Simulation summary

DFT-r2SCAN predicts that rutile VO2 has an a-axis lattice constant of 4.540 Å and a c-axis lattice parameter of 2.830 Å. When it is measured, a = 4.556, c = 2.86 Å (cell with a = b). r2SCAN+rVV10 predicts that a neutral In vacancy (V_In) (next to 2 N) in tetragonal In4NAs3 (P-4m2) (simulation box of 32 atoms) (remark: doubtful: the moment doesn't fit the electron count, so bands are partly filled on this k-mesh) has a total magnetization of the cell of 1.766 μ_B and a largest single-site spin moment (m_max) of 0.786 μ_B. DFT-HSE06 predicts that rhombohedral BiKSe2 (R3m) has a calculated largest eigenvalue gap in the neighborhood of the Fermi level of 1.625 eV and a calculated E_LUMO − E_HOMO of 1.625 eV. In the lab, BiKSe2 (R-3m) shows a band gap of 1.09 eV (powder, diffuse reflectance). DFT-r2SCAN gives the (100) surface plane of monoclinic In5P3As2 (C2) (thickness t = 18.8 Å) an E_vac − E_CBM of 3.56 eV.